Calculated properties

A15 Fe [Pm-3n], +2.4% equibiaxial strain in (001) by DFT-HSE06 => net magnetization 2.99 μB per atom [expt.: unstrained Fe (bcc, Im-3m): saturation moment per atom 2.2 μB]
CoN₂S₂Si₂ [C2/m], 2 GPa by N12 => net magnetization 0.14 μB per atom
AgFeO₄ [I-4], in the RuAgO₄ lattice by DFT-r2SCAN (remark: doubtful: it relaxed to a cell whose proportions differ from the given one's by over 8%) => net magnetization 0.17 μB per atom
MnV2O4 [Fd-3m] by WC (remark: not the ground state) => net magnetization 1.25 μB per atom [expt.: saturation moment per atom 0.3 μB (spinel)]
antiperovskite Co₃InN by PBEsol+SOC => net magnetization 0.50 μB per atom
ErSc3In2N6 [P3m1] by DFT-r2SCAN => net magnetization 0.25 μB per atom
Al₂CoCu [P4/mmm] by DFT-r2SCAN => net magnetization 0.19 μB per atom
CoCrTa₂ [Fm-3m] by DFT (LDA) => net magnetization 0.22 μB per atom
CdAg2VS4 [I-4] by PBEsol+SOC => net magnetization 0.12 μB per atom
Ag₃Ru [P-6m2] by BEEF-vdW (remark: doubtful) => net magnetization 0.31 μB per atom
CsNaMoCl6 [P312], -2.4% biaxial strain in the (0001) plane by DFT-HSE06 => net magnetization 0.22 μB per atom
CaFeMnGe2 [I-4m2] by DFT-PBEsol => net magnetization 0.70 μB per atom
ZrVS4 [Cm] by r2SCAN+D3(BJ)+SOC => net magnetization 0.19 μB per atom
D022-GaMn₃, under uniaxial strain of -2% in the [001] direction by DFT-PBEsol => net magnetization 0.37 μB per atom [expt.: unstrained GaMn3 (tetragonal D0_22, I4/mmm): saturation moment per atom 0.25 μB (approximate value)]
CoNbTi₄ [P4/mmm] by HSEsol => net magnetization 0.10 μB per atom
D019 Fe₃Sn [P6₃/mmc], [1-100] axis strained by +1%, remaining dimensions unchanged by DFT-PBEsol => net magnetization 1.66 μB per atom [expt.: unstrained Fe3Sn (P63/mmc): saturation moment per atom 1.7 μB (single crystal, 2 K, SQUID magnetometry)]
AuNi₇ [Fm-3m] by DFT-PBEsol => net magnetization 0.50 μB per atom
Ba₂CrO₆Ta [Fm-3m] by DFT-PBEsol (remark: not the ground state) => net magnetization 0.30 μB per atom
IrNi5 [Cmmm] by DFT-r2SCAN => net magnetization 0.79 μB per atom
CoNiS₂ [P-4m2], [100] axis strained by +1.5%, remaining dimensions unchanged by rVV10 => net magnetization 0.00 μB per atom
Cs₂CuF₆K double perovskite, -2.4% biaxial (111) strain at constant perpendicular cell length by WC => net magnetization 0.20 μB per atom
ordered Mg₀.₅Hg₀.₅MnTe₂ [Pm] by DFT-PBEsol (remark: not the ground state) => net magnetization 1.25 μB per atom
FeGa [P6/mmm] by TM => net magnetization 0.92 μB per atom
MoV2S4Se2 [P-3m1] by rVV10+SOC => net magnetization 0.16 μB per atom
C₂Hf₃N₂V [P4mm] by SCAN (remark: doubtful: the run may have ended in a false, metastable or unconverged electronic or spin state) => net magnetization 0.00 μB per atom
Co₄NiPdY₆ [I4/mmm], under uniaxial strain of +1.2% in the [100] direction by DFT-HSE06 => net magnetization 0.19 μB per atom
Ba2LaRuO6 [P-1], +1% biaxial strain in the (100) plane by TPSSh (remark: not the ground state) => net magnetization 0.30 μB per atom
Fe₃V [Pm-3m] by DFT-PBEsol (remark: doubtful) => net magnetization 0.67 μB per atom
L10 AlMn by r2SCAN+SOC => net magnetization 1.36 μB per atom
As₂FeO [Pmc2₁] by M08-HX => net magnetization 0.00 μB per atom
NiPt [P4/mmm], in the RuPt lattice by DFT-PBEsol => net magnetization 0.57 μB per atom [expt.: unstrained NiPt (disordered, Fm-3m): saturation moment per atom 0.25 μB (disordered, vibrating sample magnetometer)]
I₄MnRb₂ [I4/mmm], -2.25% biaxial (001) strain at constant perpendicular cell length by DFT-PBEsol => net magnetization 0.00 μB per atom